Computed values

When hexagonal Co5Cu [No. 189] (+1.2% uniaxial strain along [1-100]) is calculated with PET-OMat-S (machine-learned potential), the energy relative to the unstrained structure is 1.055 meV per atom and the longitudinal stress in uniaxial tension (+) or compression (−) is 2.474 GPa.
We ran PBEsol on trigonal Ga3AlIn2N6 [No. 157] and found that its C13 is 95.94 GPa, its C33 is 323.1 GPa, its C44 is 73.65 GPa, its νH is 0.284, its empirically predicted hardness HV is 12.89 GPa and its longitudinal sound velocity vl (polycrystalline) is 6.809 km/s.
In experiments on GaAlO3 (alloy, R-3c), the band gap is 6.45 eV (film, XPS energy-loss onset). We ran PBE0@PBE on monoclinic GaAlO3 [No. 8] (+1% biaxial strain in the (100) plane) and found that its theoretical lowest direct bandgap is 5.806 eV.
We ran PBE on Al5P2As2Sb [I-4m2] (remark: doubtful) and found that its average electron effective mass is 0.45 m_0.
We ran WC on orthorhombic Mn2NiZnAl4 [No. 47] and found that its magnetic moment is 0.6 μB per atom.
We ran PBEsol on cubic LuDyFe4 [No. 216] (+2.4% biaxial strain in the (001) plane, other dimensions held) and found that its magnetic moment is 0.2 μB per atom.
When Sc2InGaS6 [Cm] is calculated with r²SCAN+rVV10, the hole effective mass mh* harmonically averaged over directions is 0.737 m_0.
When an atomically thin sheet of FeGaO2Br2 (on the lattice of FeGaO2Cl2) is calculated with HSE06, the theoretical Eg is 2.6 eV.
We ran LDA on tetragonal Rb2Ca2AsSb [No. 99] (+1.5% biaxial strain in the (001) plane, other dimensions held) and found that its energy relative to the unstrained structure is 2.471 meV per atom and its mean in-plane normal stress in the tension-positive convention is 0.720 GPa.
When an atomically thin sheet of SnO is calculated with PBE, the lowest optical phonon frequency at Γ (imaginary shown as negative) is 103.5 1/cm.
When monoclinic In3AlGaAs5 [No. 8] (+1% uniaxial strain along [010], other dimensions held) is calculated with PBEsol, the energy relative to the unstrained structure is 0.860 meV per atom and the longitudinal stress in uniaxial tension (+) or compression (−) is 1.057 GPa.
We ran PET-OMat-S (machine-learned potential) on Ca2Hf2GeCl5 [Immm] and found that its V/N is 24 Å³/atom.
We ran PBEsol on CuAu-ordered In0.5Ga0.5Sb (-2.4% uniaxial strain along [100]) (remark: without LO-TO splitting) and found that its maximum zone-center phonon frequency (no LO-TO splitting) is 208 1/cm.
We ran PBE on an atomically thin sheet of SnMgO2 (remark: doubtful) and found that its electron affinity χ is 1.3 eV.
We ran PBEsol on delafossite CuInO2 [No. 166] (remark: doubtful) and found that its hole effective mass mh* harmonically averaged over directions is 3.155 m_0.
We ran LDA on an atomically thin sheet of ordered Mg0.5Cd0.5Cl2 and found that its electron affinity χ is 4.1 eV.
When cubic TiCrC2 [No. 227] is calculated with SevenNet-0 (machine-learned potential), the isotropic shear modulus μ (Hill approximation) is 105.5 GPa, the Young's modulus E in the Hill approximation is 280.1 GPa, the highest Gamma-point phonon wavenumber of the calculated cell is 762.7 1/cm, the energy relative to the R-3m ordering is 5.168 meV per atom, the νH is 0.327 and the longitudinal sound velocity vl (polycrystalline) is 8.581 km/s.
We ran SevenNet-0+D3(BJ) (machine-learned potential) on rhombohedral ordered Ge0.5Si0.5O2 [No. 166] and found that its V/N is 19 Å³/atom.
We ran PBE on trigonal Sn2GeTe3 [No. 164] (-1% biaxial strain in the (11-20) plane) (remark: doubtful) and found that its energy relative to the unstrained structure is 1.872 meV per atom.
We ran SCAN on Hf3Nb2S10 [I4/mmm] and found that its E_form is -1.1 eV per atom.
When rhombohedral Cd2AsH [No. 160] (at 2 GPa) is calculated with AM05, the D(E) averaged from about 0.2 eV below to about 0.2 eV above EF is 0.175 states/eV per atom and the mean Fermi speed is 4.117 10⁵ m/s.
When Lu3Pt2NiBi3 [Imm2] is calculated with PET-OMat-S (machine-learned potential), the E_form is -0.9 eV per atom.
When hexagonal Sc2LuAlO6 [No. 187] (at 16 GPa) is calculated with HSE06, the theoretical lowest direct bandgap is 5.392 eV.
In the lab, Co (P63/mmc) shows a volume of 11.08 Å³/atom (diffraction). We ran PBEsol on alpha-Co [No. 194] and found that its V/N is 10 Å³/atom.
We ran PET-OMat-S (machine-learned potential) on wurtzite CdSe [No. 186] (-1% uniaxial strain along [0001]) and found that its lowest optical phonon frequency at Γ (imaginary shown as negative) is 36.36 1/cm.
Experiment gives unstrained BaTiO3 (P4mm) a volume of 12.81 Å³/atom (298 K, diffraction). We ran rigid-ion Morse (force field) on tetragonal BaTiO3 [No. 99] (+0.75% biaxial strain in the (100) plane) (remark: doubtful) and found that its V/N is 13 Å³/atom.
When AuCuSb [P4/nmm] (on the lattice of AuCuAs) is calculated with PBEsol, the D(E) averaged from about 0.2 eV below to about 0.2 eV above EF is 0.286 states/eV per atom.
When In2Ga2SSe3 [P3m1] is calculated with HSE06@PBE, the theoretical lowest direct bandgap is 1.189 eV.
We ran PBEsol on tetragonal Fe2CoNi [No. 123] and found that its V/N is 11 Å³/atom.
When Co3Ni2Si10 [R-3m] (-2.4% biaxial strain in the (11-20) plane) is calculated with MACE-MPA-0 (machine-learned potential), the energy relative to the unstrained structure is 15.86 meV per atom and the mean in-plane normal stress in the tension-positive convention is -8.411 GPa.
We ran PBEsol on monoclinic AgCuSnSe3 [No. 8] (+0.75% uniaxial strain along [100]) and found that its maximum distance from Cu to its first-shell neighbors is 2.424 angstrom and its mean transverse strain ε_trans is -0.238 %.
We ran SevenNet-l3i5 (machine-learned potential) on tetragonal Mg3Sn2O5 [No. 139] (remark: doubtful: it relaxed to a cell whose proportions differ from the given one's by over 8%) and found that its C44 is 0.64 GPa and its νH is 0.289.